{"formula": "L12 Ni3Ge", "sg": "Pm-3m", "xc": "PBE", "remark": "without LO-TO splitting", "highest Γ-point phonon frequency [cm^-1]": 279}
{"formula": "AlN", "case": "-1.5% biaxial strain in the (0001) plane", "expt.": "unstrained AlN (adamantine, P63mc): band gap = 6.2 eV (300 K)", "xc": "LDA", "computed min. direct gap [eV]": 4.375}
{"formula": "tetragonal SnSi4Ge5", "sg": "I-4, tetragonal", "case": "-0.8% uniaxial strain along [001]", "xc": "r²SCAN", "cell volume per atom [Å³ per atom]": 22.5}
{"formula": "TaNbN2", "sg": "P-6", "xc": "PBE", "formation enthalpy [eV atom⁻¹]": -1.17}
{"formula": "trigonal ScAl5N6", "sg": "P3m1, trigonal", "xc": "MACE-MPA-0 (machine-learned potential)", "wavenumber of the lowest-lying optical phonon at the Brillouin zone centre (negative if imaginary) [cm^-1]": 53.51}
{"formula": "rock-salt ZrN", "expt.": "bulk modulus = 216 GPa (single crystal, from measured single-crystal elastic constants)", "xc": "PBE", "bulk modulus K [GPa]": 240}
{"formula": "Pb2TlTaO6", "sg": "Fm-3m", "xc": "PW91", "cell volume per atom [Å³ per atom]": 14.8}
{"formula": "tetragonal MgScS2I", "sg": "I-4m2, tetragonal", "xc": "PBEsol", "density [g/cm^3]": 3.294, "mean nearest-neighbour distance [angstrom]": 2.548, "lattice parameter a [angstrom]": 4.230, "length of lattice vector c [angstrom]": 14.67, "avg. NN distance at the S site (3 neighbors) [angstrom]": 2.443}
{"formula": "Fe3Co3S8", "sg": "R-3m", "xc": "SevenNet-0 (machine-learned potential)", "formation enthalpy [eV atom⁻¹]": -0.43}
{"formula": "Li8PbO6", "sg": "R-3", "xc": "revTPSS", "remark": "doubtful: it includes the strain energy of another functional's geometry", "formation enthalpy [eV atom⁻¹]": -1.74}
{"formula": "AsTe", "sg": "Fm-3m", "case": "-1% biaxial strain in the (001) plane", "xc": "PBEsol", "wavenumber of the lowest-lying optical phonon at the Brillouin zone centre (negative if imaginary) [cm^-1]": 153.9}
{"formula": "rock-salt ScN", "sg": "Fm-3m, cubic", "case": "+3% biaxial strain in the (001) plane, other dimensions held", "expt.": "ScN (Fm-3m): highest zone-centre phonon = 340.7 cm⁻¹ (film, spectroscopic ellipsometry)", "xc": "PBE", "remark": "without LO-TO splitting", "highest Γ-point phonon frequency [cm^-1]": 286}
{"formula": "HfZr3Se8", "sg": "P-42m", "xc": "PBE", "computed E_gap [eV]": 0.50}
{"formula": "tetragonal TaSbV2O10", "sg": "P4, tetragonal", "case": "-1.6% biaxial strain in the (001) plane", "xc": "RPBE", "hole effective mass mh* harmonically averaged over directions [m₀]": 2.420}
{"formula": "fluorite-type CuAl2", "expt.": "CuAl2 (I4/mcm): formation enthalpy = -9.75 kcal/mol (298 K)", "xc": "SevenNet-0 (machine-learned potential)", "formation enthalpy [eV atom⁻¹]": -0.20}
{"formula": "hexagonal SrSnSe3", "sg": "P6_3mc, hexagonal", "xc": "r²SCAN", "density [g/cm^3]": 4.942, "mean nearest-neighbour distance [angstrom]": 2.769, "lattice parameter a [angstrom]": 7.182, "length of lattice vector c [angstrom]": 6.668, "avg. NN distance at the Se site (2 neighbors) [angstrom]": 2.689}